We ran DFT-PBE on MgZnAl4O8 in F-43m (remark: doubtful: it includes the strain energy of another functional's geometry) and found that its ΔEf is -2.79 eV/atom.
We ran PBE+D3(BJ) on InGa5Se4S2 in Cm and found that its ΔEf is -0.60 eV/atom.
When Ba2SrPbTi4O12 in Cm is calculated with MACE-MPA-0 (machine-learned potential), the ΔEf is -3.06 eV/atom.
We ran DFT-PBEsol on Cr2Tl in I4/mmm and found that its ΔEf is 0.56 eV/atom.
We ran PBE+D3(BJ) on a sheet of CdGeI6 in P312 (1 layer) and found that its ΔEf is -0.53 eV/atom.
We ran PET-OMat-S (machine-learned potential) on a sheet of Sn3GeTeS3Se4 and found that its ΔEf is -0.26 eV/atom.
When CaAgP in P-62m is calculated with MS2 (remark: doubtful: it includes the strain energy of another functional's geometry), the ΔEf is -0.76 eV/atom.
We ran optB88-vdW on ZrSiC2 in R3m (remark: doubtful: it includes the strain energy of another functional's geometry) and found that its ΔEf is -0.09 eV/atom.
We ran DFT-PBEsol on tin disulfide in Fd-3m and found that its ΔEf is -0.44 eV/atom. When SnS2 (CdI2 type, P-3m1) is measured, the formation enthalpy is -148 kJ/mol, or -0.511 eV/atom.
When LiAlO2 in P41212 is calculated with SevenNet-l3i5 (machine-learned potential), the ΔEf is -2.74 eV/atom. In experiments on it, the formation enthalpy is -1190 kJ/mol (298 K, Kubaschewski's thermochemical tables).
When ordered Sn0.25Si0.75 in Pmma is calculated with DFT-PBE (remark: doubtful: it includes the strain energy of another functional's geometry), the ΔEf is 0.11 eV/atom.
When Ni3AuIn2 in I4mm is calculated with DFT-PBEsol, the ΔEf is -0.05 eV/atom.
When Ti2HfVGe4Si4 in C222 is calculated with DFT-PBEsol, the ΔEf is -0.51 eV/atom.
We ran PW91 on a sheet of ordered ZrTe0.5Se1.5 (remark: doubtful: it includes the strain energy of another functional's geometry) and found that its ΔEf is -1.28 eV/atom.
When Bi2Sb2S3Te3 in Cm is calculated with PET-OMAD-S+D3(BJ) (machine-learned potential), the ΔEf is -0.26 eV/atom.
When H4MnO2BrCl in Cm is calculated with DFT-PBE, the ΔEf is -1.00 eV/atom.
When TiTa2Si6 in C222 is calculated with DFT-PBEsol, the ΔEf is -0.62 eV/atom.
When Pt2Al9 in P21/c is calculated with WC (remark: doubtful: it includes the strain energy of another functional's geometry), the ΔEf is -0.46 eV/atom.
When Fe2Ni3 in R-3m is calculated with DFT (LDA) (remark: doubtful: it includes the strain energy of another functional's geometry), the ΔEf is 0.09 eV/atom.
When olivine lithium iron arsenate is calculated with DFT-PBE (remark: not the ground state), the ΔEf is -1.39 eV/atom.
We ran revTPSS on a sheet of ordered InTe0.5Se0.5 in C2/m (1-layer slab) (remark: doubtful: it includes the strain energy of another functional's geometry) and found that its ΔEf is -0.33 eV/atom.
We ran DFT-PBE on TiGeSi in F222 and found that its ΔEf is -0.46 eV/atom.
When ordered AlAs0.875P0.125 in P3m1 is calculated with DFT-PBEsol, the ΔEf is -0.45 eV/atom.
When arsenic telluride in C2/m is calculated with PBEsol+D3 (remark: doubtful: it includes the strain energy of another functional's geometry), the ΔEf is -0.01 eV/atom. As measured, it has a formation enthalpy of -37.7 kJ/mol (monoclinic, 298.15 K).